Q: What does r2SCAN give for the (101) surface of NiIn2 [I4/mcm] (8.4 Å film) (remark: doubtful)?
A: The density of states within about 0.2 eV of the Fermi level is 0.530 states/eV per atom.

Task: estimate the PBE result for the rock-salt BaTe (110) surface [Fm-3m] (slab thickness = 19.7 Å).
Answer: ionization potential 3.94 eV
Experimentally, BaTe (cubic, Fm-3m) has an ionisation energy of 4.8 eV (298 K, photoelectric threshold).

Task: estimate the BLYP+D3 result for Te substituting for Bi (site 3 of 4) in Bi4I3Br [Cm] (1 in 12) (remark: doubtful: it includes the strain energy of another functional's geometry).
Answer: substitution energy 1.06 eV

Q: What does SCAN give for the (11-20) surface of InAlSb2 [P3m1] (4.5 Å film)?
A: The theoretical smallest direct gap is 1.641 eV.

Q: What does PBEsol give for a neutral manganese-on-niobium antisite defect (Mn(Nb)) in ordered Ta0.5Nb0.5Mn2 [F-43m] (24-atom host supercell)?
A: The density of states within about 0.4 eV of the Fermi level is 1.414 states/eV per atom, the spin polarisation near the Fermi level is -5.40 % and the largest spin moment on one atom is 2.709 μB.

Task: estimate the PBE result for the B2CoFe (010) surface [Pmc21] (slab thickness = 3.9 Å).
Answer: mean distance to the nearest neighbour 1.865 Å, distance between the film's outermost nuclei 2.778 Å and shortest distance between two atoms 1.678 Å

Q: What does LDA give for HfCl4 [P-1]?
A: The theoretical widest gap near the Fermi level is 3.734 eV and the theoretical gap between filled and empty levels is 3.734 eV.

Q: What does PBEsol give for Ga2InO6Sc [P-3m1]?
A: The elastic constant C13 is 142.1 GPa, the elastic constant C33 is 278.3 GPa and the elastic constant C44 is 99.07 GPa.

Task: estimate the PBEsol+D3(BJ) result for an ultrathin sheet of Bi3SbTe6 [Pm] (1 ML).
Answer: electron affinity 4.46 eV

Q: What does r²SCAN+SOC give for the Ru2ScTa (110) surface [Fm-3m] (slab thickness = 6.7 Å) (remark: doubtful)?
A: The density of states at the Fermi level is 0.814 states/eV per atom.

Q: What does r2SCAN give for PtSi2Ti [Pmn21] (remark: doubtful: it includes the strain energy of another functional's geometry)?
A: The energy of formation is -0.55 eV per atom.

Q: What does PBE give for the B1 NSc (001) surface (slab thickness = 4.5 Å)?
A: The electron affinity is 2.83 eV.

Task: estimate the rev-vdW-DF2 result for Ge4SeS3 [R3m].
Answer: volume 22.0 Å³ per atom

Task: estimate the PBE result for GeSi3O8 [Cmmm].
Answer: lattice constant a 6.035 Å, lattice constant b 6.083 Å and lattice constant c 5.486 Å

Q: What does WC give for Au5W3 [Im-3m]?
A: The density of states within about 0.4 eV of the Fermi level is 1.092 states/eV per atom.

Task: estimate the SCAN result for MoO5V [P4/n].
Answer: density of states within about 0.4 eV of the Fermi level 0.019 states/eV per atom and largest spin moment on one atom 0.968 μB
Experiment gives it an ordered moment of 0.41 μB (for V, 2 K, neutron powder diffraction).

Q: What does r2SCAN give for an ultrathin sheet of S2Se4Sn3 [R3] (1 ML)?
A: The mean electron mass is 0.34 electron masses.

Task: estimate the LDA result for a sheet of TiS2 [P-3m1] (4 layers).
Answer: density of states within about 0.2 eV of the Fermi level 0.201 states/eV per atom

Q: What does SevenNet-l3i5 (machine-learned potential) give for Cl3Cs2I3Pt [R3m]?
A: The volume is 39.6 Å³ per atom.

Task: estimate the PBE result for a neutral H interstitial in CdSnMoO6 [P312] (27-atom cell, from the pure elements).
Answer: defect formation energy -0.81 eV

Q: What does HSE06+D3(BJ) give for In2O3 [P3121]?
A: The theoretical band gap is 1.71 eV.
Experimentally, In2O3 (cubic, Ia-3) has a band gap of 2.8 eV.

Task: estimate the PET-MAD-S 1.6 (machine-learned potential) result for the ordered Ga0.5Al0.5N (11-20) surface [P3m1] (slab thickness = 9.4 Å).
Answer: surface energy 2.17 J/m²

Q: What does PBEsol give for AgPd3Zn4 [R-3m]?
A: The energy of formation is -0.34 eV per atom.

Task: estimate the r²SCAN+D3(BJ) result for an ultrathin sheet of ordered InTe0.5Se0.5 [Cm] (layer count 2) (remark: doubtful).
Answer: electron affinity 4.14 eV

Q: What does PBE give for the Ge2NiPd (100) surface [Pmn21] (slab thickness = 5.3 Å)?
A: The density of states within about 0.4 eV of the Fermi level is 0.494 states/eV per atom.

Q: What does PBEsol give for Ba2ZrSnO6 [P4/mmm]?
A: The lattice constant a is 4.175 Å, the lattice constant c is 8.278 Å, the density is 6.683 g/cm³, the mean distance to the nearest neighbour is 2.243 Å and the mean distance from Sn to its 6 nearest neighbours is 2.075 Å.

Task: estimate the PBEsol result for BiFe2O6Ti [R3] (remark: not the ground state).
Answer: energy of formation -1.66 eV per atom

Task: estimate the PBE result for B substituting for C in Si3C2Ge [I-4m2] (1 in 10).
Answer: substitution energy -0.60 eV

Task: estimate the PET-OMat-S (machine-learned potential) result for a neutral vacant magnesium site (Vac(Mg)) in ilmenite-type MgO3Sn (supercell size: 40 atoms, reference: pure elements).
Answer: defect formation energy 8.90 eV

Q: What does MACE-MPA-0+D3(BJ) (machine-learned potential) give for a neutral vacant magnesium site (Vac(Mg)) in ordered Mg0.2Zn0.8O [R-3m] (supercell size: 40 atoms, reference: pure elements)?
A: The defect formation energy is 5.97 eV.

Task: estimate the PBE result for the θ-Al2O3 (110) surface (slab thickness = 5.7 Å).
Answer: ionization potential 7.15 eV

Task: estimate the r2SCAN result for chlorine-site selenium (Se(Cl)) (site 2 of 4) in BaCl2F2Mg [Cm] (1-in-8 replacement).
Answer: net spin moment of the cell 1 μB and largest spin moment on one atom 0.456 μB